Computed values

- tetragonal CoCu2 (space group I4/mmm, #139), -1% biaxial strain in the (110) plane: WC magnetic moment per atom 0.52 μB/atom
- BaTi2Cr2O9 (space group Pmmn): DFT (r2SCAN) magnetic moment per atom 0.29 μB/atom
- orthorhombic Rb2MnSe2 (space group Ibam, #72), -1.2% biaxial strain in the (100) plane: DFT (PBE) magnetic moment per atom 1.00 μB/atom
- Fe7Co4Pd3 (space group P4/mmm): DFT (PBE) magnetic moment per atom 2.01 μB/atom
- GaVTe4 (space group P2/m), -1% uniaxial strain along [001]: PBE+D3(BJ) magnetic moment per atom 0.00 μB/atom
- orthorhombic Ti2NbVS8 (space group Pmmm, #47), +1.5% shear strain between [010] and [100]: DFT (PBE) magnetic moment per atom 0.09 μB/atom
- 1T-FeCl2: DFT (r2SCAN) magnetic moment per atom 1.33 μB/atom; vs experimental value: FeCl2 (R-3m): saturation moment per atom = 1.467 μB (single crystal, in a saturating field, 4.2 K, saturation magnetisation above the metamagnetic transition)
- monoclinic LiInMn4O10 (space group Pm, #6): PBE+U magnetic moment per atom 0.75 μB/atom
- CoNiO4, sheet, +2% uniaxial strain along a shortest lattice vector, other dimensions held: hybrid DFT (HSE06) magnetic moment per atom 0.17 μB/atom
- FeSO4 (space group Pnma), +2% uniaxial strain along [001]: DFT (PBEsol) magnetic moment per atom 0.67 μB/atom
- tetragonal Fe3Co2Mn (space group P4/mmm, #123), -1% biaxial strain in the (001) plane: DFT (PBE) magnetic moment per atom 2.03 μB/atom
- orthorhombic TiHf2NbO8 (space group Cmm2, #35), +1.5% shear strain between [001] and [100]: vdW-DF2 magnetic moment per atom 0.08 μB/atom
- Tl5CrF9 (space group Pmc21): DFT (r2SCAN) magnetic moment per atom 0.13 μB/atom
- rhombohedral Cr3FeO6 (space group R3, #146): PBEsol+U magnetic moment per atom 0.20 μB/atom
- Co2CuAl3 (space group C2/m), -1.2% biaxial strain in the (001) plane: DFT (PBEsol) magnetic moment per atom 0.17 μB/atom
- VNbO4 (space group P-4m2): SCAN magnetic moment per atom 0.33 μB/atom
- orthorhombic CoAuAg2 (space group Pmm2, #25), on the lattice of IrAuAg2: optB88-vdW magnetic moment per atom 0.44 μB/atom
- tetragonal Cu2CoSiS4 (space group I-42m, #121), +0.8% biaxial strain in the (001) plane: DFT (r2SCAN) magnetic moment per atom 0.00 μB/atom
- monoclinic Cr2F5 (space group C2/c, #15), -2.25% uniaxial strain along [010]: LDA+U magnetic moment per atom 1.00 μB/atom
- monoclinic MnCr2Se4 (space group C2/m, #12), on the lattice of MnCr2S4: DFT (PBEsol) magnetic moment per atom 0.05 μB/atom
- Nb2TiVO8 (space group Cm), -0.8% biaxial strain in the (001) plane: DFT (PBE) magnetic moment per atom 0.18 μB/atom
- NiWO4 (space group P2/c), +1% uniaxial strain along [100]: BLYP (remark: not the ground state) magnetic moment per atom 0.33 μB/atom
- orthorhombic Ni3Pd (space group Pmmn, #59): SCAN magnetic moment per atom 0.70 μB/atom; vs experimental value: Ni0.75Pd0.25 (alloy, Fm-3m): saturation moment per atom = 0.59 μB
- tetragonal MnFe3Ni4 (space group I4/mmm, #139): revTPSS magnetic moment per atom 1.75 μB/atom